Simulation summary

BaNi2As2O8 (space group #148)
functional: TPSS
hole mass (harmonic mean over directions): 6.055 m_e
largest spin moment on one atom: 1.585 μB
experiment: ordered moment = 2 μB (for Ni, 4.2 K, neutron diffraction)

SnMgO2 (space group #11), under biaxial strain of -1% in the (001) plane
functional: PBEsol
hole mass (harmonic mean over directions): 1.228 m_e
energy relative to the unstrained cell: 0.764 meV/atom
mean in-plane stress, positive in tension: -0.588 GPa